At the DFT (PBE) level, B3As2Sb (Imm2, No. 44) (ordered variant in Cm) shows an a of 3.513 Å, a b-axis length of 10.54 Å, a cell parameter along the c axis of 4.977 Å, a density ρ of 5.478 g/cm3 and an average distance from each atom to its closest neighbor of 2.112 Å. At the rSCAN level, CdAl4O7 (C2/c, No. 15) (+1.2% strain applied along the [100] axis) shows an electron band mass of 0.42 m₀. At the DFT (PBEsol) level, PtAg3 (Pm-3m, No. 221) ((001) biaxial strain, ε = +1.5%) shows a mean density of states in a window of roughly ±0.2 eV centred on EF of 0.330 states/eV per atom, a Fermi-surface average of vF of 8.554 10⁵ m/s, a strain energy of 2.593 meV/atom and a mean in-plane stress (negative in compression) of 1.566 GPa. According to B3LYP, GeTiO4 (P-4m2) has a computed direct band gap of 4.032 eV. At the DFT (PBEsol) level, Al2InGaO6 (R3, No. 146) (under 4 GPa pressure) shows an a of 5.008 Å, a cell parameter along the c axis of 13.32 Å, a density ρ of 5.759 g/cm3, an average distance from each atom to its closest neighbor of 1.912 Å, a shortest Al–neighbor distance in the first coordination shell of 1.879 Å and a longest center-to-vertex distance in the Al coordination polyhedron of 1.991 Å. According to SCAN, a 2D form of BiSbTe3 has an ionization potential of 5.2 eV. According to DFT (PBE), rock salt ScN ((111) biaxial strain, ε = +2%) has a computed energy band gap of 0.0 eV. Measurements on unstrained ScN (rock salt, Fm-3m) find a band gap of 1.2 eV (ARPES). According to MACE-MPA-0+D3(BJ) (machine-learned potential), BN (F-43m, No. 216) (+1.2% strain applied along the [110] axis) (remark: without LO-TO splitting) has a top zone-centre optical mode of 985 cm⁻¹. In experiments on unstrained BN (zinc blende (cubic), F-43m), the highest zone-centre phonon is 1056 cm⁻¹ (Raman scattering).